At the HSE12s level, Cu2SnTe3 (Imm2) (+1% biaxial strain in the (010) plane) (remark: doubtful) shows a computed direct gap Eg,dir of 0.378 eV.
According to HSE06, CaGeO5Zr (C2/c) (+1.6% biaxial strain in the (001) plane, other dimensions held) has a computed direct gap Eg,dir of 5.536 eV.
At the vdW-DF3-opt2 level, CsIO3 (R3m) shows a computed direct gap Eg,dir of 2.685 eV. In the lab, it shows a band gap of 4.2 eV (powder).
According to HSE06+D3(BJ), CH2N4 (P1) has a computed direct gap Eg,dir of 7.174 eV.
According to GW (G0W0@HSE06), ordered Mg0.25Zn0.75S (P-4m2) has a computed direct gap Eg,dir of 4.228 eV. Experiment gives Mg0.25Zn0.75S (alloy, P63mc) a band gap of 3.95 eV (film, 300 K, optical transmission).
According to HISS, Al2AsGa2P3 (Pmm2) has a computed direct gap Eg,dir of 2.558 eV.
According to r²SCAN, 2H-YCuO2 (P63/mmc) (-0.8% biaxial strain in the (10-10) plane) has a computed direct gap Eg,dir of 3.035 eV.
According to evGW@r²SCAN, MgS3Zn2 (P31m) has a computed direct gap Eg,dir of 4.529 eV.
According to GW (G0W0@PBE), ordered MgSe0.25Te0.75 (I-42m) (-1.6% biaxial strain in the (001) plane) has a computed direct gap Eg,dir of 3.537 eV.
At the DD-r²SCANH level, orthorhombic LaYO3 (Pnma) shows a computed direct gap Eg,dir of 7.324 eV.
According to HSE06, ordered Sc0.5Ga0.5N (P2/m) has a computed direct gap Eg,dir of 2.461 eV.
At the r²SCAN+SOC level, ordered CsCl0.25Br0.75 (Pm-3m) shows a computed direct gap Eg,dir of 4.834 eV.
At the HSE06 level, CsTlTeSe4 (Cm) shows a computed direct gap Eg,dir of 1.658 eV.
According to HSE06, Ag2Cu2Te4Ti (I-42m) (+1.5% biaxial strain in the (001) plane) has a computed direct gap Eg,dir of 1.794 eV, an E_strain of 2.063 meV/atom and a mean in-plane normal stress in the tension-positive convention of 0.796 GPa.
According to MN12-SX, rhombohedral GeTe (+0.5% uniaxial strain along [1-100]) has a computed direct gap Eg,dir of 1.705 eV.
According to DD-r²SCANH, ordered Mg0.75Hg0.25S (P-43m) (-2.25% uniaxial strain along [001]) has a computed direct gap Eg,dir of 3.497 eV.
According to optB86b-vdW+U, GeSSeSn (Cm) has a computed direct gap Eg,dir of 0.642 eV.
According to r²SCAN+D3(BJ), CaSe3 (Aea2) (on the lattice of CaS3) has a computed direct gap Eg,dir of 0.252 eV.
According to HSE06, F6KNaTi (P312) (+3% biaxial strain in the (10-10) plane) has a computed direct gap Eg,dir of 7.291 eV.
At the HSE06 level, Cu3NbS2Te2 (Cmm2) shows a computed direct gap Eg,dir of 2.228 eV.
At the GW (G0W0@HSE06) level, B2CTe (I-42d) shows a computed direct gap Eg,dir of 1.166 eV.
According to HSE06, Ag2BaGeSSe3 (P1) (-2% uniaxial strain along [100]) has a computed direct gap Eg,dir of 1.421 eV, an E_strain of 1.414 meV/atom and a uniaxial normal stress (compression negative) of -0.846 GPa.
According to HSE06, GeHfN2O (I4mm) has a computed direct gap Eg,dir of 2.131 eV.
According to PBEsol, CuF6GaK2 (C2/m) has a computed direct gap Eg,dir of 2.850 eV.
At the TM level, AlBN2 (P-4m2) (+0.75% biaxial strain in the (110) plane) shows a computed direct gap Eg,dir of 3.049 eV.
According to LDA, hexagonal diamond Si (P6_3/mmc) (-0.75% biaxial strain in the (0001) plane) has a computed direct gap Eg,dir of 1.134 eV. In the lab, unstrained Si (phase not stated) shows a smallest direct gap of 3.4 eV (4 K).
According to HSE06, SnGeO4 (Cmmm) (+1.5% biaxial strain in the (001) plane) has a computed direct gap Eg,dir of 2.753 eV.
At the HSE06 level, ordered AlP0.875As0.125 (R3m) shows a computed direct gap Eg,dir of 3.017 eV.
At the evGW0@PBEsol level, ordered Sr0.75Ca0.25Br2 (I4/mmm) shows a computed direct gap Eg,dir of 6.014 eV.
According to HSE06, HgZnTe2 (P-4m2) (+3% biaxial strain in the (001) plane) has a computed direct gap Eg,dir of 0.882 eV.
According to HSE06, NaCaCoH6 (F-43m) has a computed direct gap Eg,dir of 4.492 eV.
According to DD-r²SCANH+SOC, F2IRb (P6_3/mmc) (on the lattice of CsIF2) has a computed direct gap Eg,dir of 6.128 eV.